beta-cristobalite SiO2 in No. 122 by DFT-LDA -> volume 14.7 Å³ per atom [lab value: SiO2 (P3121): volume 12.58 Å³/atom (diffraction)]
Ag3Rb2FrAs2 in No. 166 by B1WC -> volume 30.1 Å³ per atom
LaIn2Ge2 in P-3m1 by r2SCAN meta-GGA -> volume 26.1 Å³ per atom
SnAuCu in No. 139, +1.5% isotropic strain within the (001) plane by PET-OMAD-S (machine-learned potential) -> volume 17.9 Å³ per atom
Ag3Sc2Mg2 in No. 166 by PET-MAD-S 1.6 (machine-learned potential) -> volume 20.6 Å³ per atom
ZnNi2V in No. 123 by SCAN+rVV10 -> volume 11.4 Å³ per atom
SnSe2O6 in No. 14, -2.4% isotropic strain within the (100) plane by r2SCAN meta-GGA -> volume 14.6 Å³ per atom
Sn2Zn4CdMg5 in No. 139 by r2SCAN meta-GGA -> volume 19.6 Å³ per atom
ZnBeCaTe3 in No. 156 by DFT (PBEsol) -> volume 29.7 Å³ per atom
Zn2Ni3CoSc6 in No. 107, +1.6% isotropic strain within the (001) plane by HSE06 hybrid DFT -> volume 16.9 Å³ per atom
PdNiV4 in No. 65, -1.5% isotropic strain within the (001) plane by DFT (PBEsol) -> volume 12.6 Å³ per atom
RuV in No. 129 by PET-OMAD-S (machine-learned potential) -> volume 13.1 Å³ per atom [lab value: RuV (Pm-3m): volume 13.37 Å³/atom (diffraction)]
HfMgSiO5 in No. 9 by MACE-MPA-0 (machine-learned potential) -> volume 12.6 Å³ per atom
CsKAuP in P21/m, at 2 GPa by r2SCAN meta-GGA -> volume 29.4 Å³ per atom
ScBrI2 in No. 12, pressure: 1.5 GPa by HSE06+D3 -> volume 33.2 Å³ per atom
GaPtZr4 in No. 97 by HSE06 hybrid DFT -> volume 20.2 Å³ per atom
alpha-SnWO4, +1.5% isotropic strain within the (001) plane by r2SCAN meta-GGA -> volume 14.0 Å³ per atom [lab value: unstrained SnWO4 (Pnna): volume 13.65 Å³/atom (diffraction)]
Ag2HgSnSe2Te2 in Fmm2 by DFT (PBEsol) -> volume 30.0 Å³ per atom
Zn2Be3S5 in No. 160 by r2SCAN+rVV10 -> volume 16.3 Å³ per atom
AlIn3P2N2 in No. 35 by r2SCAN meta-GGA -> volume 18.7 Å³ per atom
InRh4TiMg2 in No. 123 by LAK -> volume 15.7 Å³ per atom
Sc3Ag2Al in P-3m1 by DFT-LDA -> volume 18.5 Å³ per atom
Cu2TiSi in No. 216 by WC -> volume 12.9 Å³ per atom
Rh2ZrHfP2 in No. 160 by LAK -> volume 18.0 Å³ per atom